Calculated properties

In5Cl9 (space group R-3c), at 3 GPa
functional: HSE06@PBE
calculated direct band gap: 3.295 eV

1T-tin(IV) selenide (space group P$\bar{3}$m1), P = 2 GPa
functional: r²SCANh
calculated direct band gap: 1.612 eV
expt.: SnSe2 (CdI2 type (C6), P-3m1) at ambient pressure: smallest direct gap = 1.62 eV (direct transition, optical absorption)

ordered Sn$_{0.75}$Ge$_{0.25}$S$_2$ (space group P2/m)
functional: PBE+D3
calculated direct band gap: 1.002 eV

MgScYO4 (space group Aem2), at 12 GPa
functional: HSE06 hybrid DFT
calculated direct band gap: 5.368 eV

ScTlSe$_2$ (space group R$\bar{3}$m)
functional: HSE03
calculated direct band gap: 1.660 eV

B3 aluminum antimonide
functional: GW (G₀W₀@PBE)
calculated direct band gap: 1.959 eV
expt.: smallest direct gap = 2.39 eV (zincblende, at zone centre, extrapolated to 0 K)

CdSn2GeO4 (space group Cm)
functional: r2SCAN meta-GGA
calculated direct band gap: 0.788 eV

Li$_8$Te$_3$O (space group Pm$\bar{3}$m)
functional: HSE06@PBE
calculated direct band gap: 2.377 eV

LiNbO3-type lithium tantalate, ε$_{biax}$ = +3.6% in the (0001) plane
functional: DFT (PBE)
calculated direct band gap: 3.597 eV
expt.: unstrained LiTaO3 (R3c): smallest direct gap = 4.9 eV (298 K)

In8TeSeS6 (space group Cm)
functional: optB86b-vdW
calculated direct band gap: 1.403 eV

aluminum nitride (space group P$\bar{6}$m2)
functional: DFT-LDA
calculated direct band gap: 1.820 eV
expt.: AlN (F-43m): smallest direct gap = 5.93 eV (film, spectroscopic ellipsometry)

GaAl$_2$As$_3$ (space group I$\bar{4}$m2)
functional: HSE06@PBE
calculated direct band gap: 2.016 eV

Cs2SnGeI6 (space group P4/m)
functional: DFT (PBEsol)
calculated direct band gap: 0.155 eV
expt.: Cs2SnGeI6 (alloy, R3m): band gap = 1.5 eV (film, optical absorption)

WMo3S6Se2 (space group Pm)
functional: r2SCAN meta-GGA
calculated direct band gap: 1.459 eV

Sr2GaTaO6 (space group Fm-3m), +1% biaxial strain in the (110) plane
functional: HSE06@PBE
calculated direct band gap: 5.766 eV

Si2GeO6 (space group C2)
functional: LAK
calculated direct band gap: 5.484 eV

ordered W$_{0.5}$Mo$_{0.5}$O$_2$ (space group Cm), P = 4.5 GPa
functional: PBE0@PBE
calculated direct band gap: 2.769 eV

SnMgO$_2$ (space group P4mm)
functional: HSE06@PBE
calculated direct band gap: 2.793 eV

silicon dioxide (space group C222$_1$), ε$_{biax}$ = -2% in the (001) plane
functional: HSE06@PBE
calculated direct band gap: 7.617 eV
expt.: unstrained SiO2 (P42/mnm): optical gap = 8.75 eV (single crystal, 290 K, optical absorption threshold)

ordered Mg$_{0.5}$Zn$_{0.5}$O (space group P4/mmm), ε$_{biax}$ = -1.5% in the (100) plane
functional: HSE06@PBE
calculated direct band gap: 4.304 eV
expt.: Mg0.5Zn0.5O (alloy, P63mc): band gap = 4.5 eV (film)

CdZn$_2$O$_3$ (space group I$\bar{4}$m2)
functional: HSE06@PBE
calculated direct band gap: 1.710 eV

ordered In$_{0.5}$Ga$_{0.5}$N (space group P$\bar{4}$m2)
functional: GW (G₀W₀@PBE)
calculated direct band gap: 0.750 eV
expt.: In0.5Ga0.5N (alloy, wurtzite, P63mc): band gap = 1.75 eV (film, 295 K, optical absorption)

chalcopyrite AgGaSe2 (space group I-42d), -2.4% biaxial strain in the (001) plane
functional: HSE06@PBE
calculated direct band gap: 1.318 eV
expt.: unstrained AgGaSe2 (I-42d): band gap = 1.7 eV (optical absorption edge)

ordered Si$_{0.5}$Ge$_{0.375}$Sn$_{0.125}$ (space group Cm)
functional: optB88-vdW
remark: doubtful: the gap is so narrow that the bands may be crossed or inverted
calculated direct band gap: 0.103 eV

γ-silicon nitride (space group Fd$\bar{3}$m), P = 6 GPa
functional: mBJ
calculated direct band gap: 4.883 eV
expt.: Si3N4 (γ, spinel, Fd-3m) at ambient pressure: band gap = 5.05 eV (direct)

rutile ferrous fluoride (space group P4$_2$/mnm), +2% [100] uniaxial strain
functional: MS2
calculated direct band gap: 1.519 eV

GeHf$_5$N$_8$ (space group R$\bar{3}$m)
functional: HSE06@PBE
calculated direct band gap: 1.798 eV

K2ClBr (space group P4/mmm), at 1.5 GPa
functional: B3LYP
calculated direct band gap: 6.382 eV

MgCdZn$_2$S$_4$ (space group P3m1), ε$_{biax}$ = -1% in the (0001) plane
functional: r2SCAN meta-GGA
calculated direct band gap: 2.185 eV

potassium metathioborate (space group R3m)
functional: HSE06@PBE
calculated direct band gap: 1.251 eV

BaLaBiCl$_8$ (space group C2), uniaxial ε_[010] = +2%, ε$_⊥$ = 0
functional: vdW-DF-C09
calculated direct band gap: 2.911 eV

TaVO$_5$ (space group Cmcm)
functional: HSE06 hybrid DFT
calculated direct band gap: 2.176 eV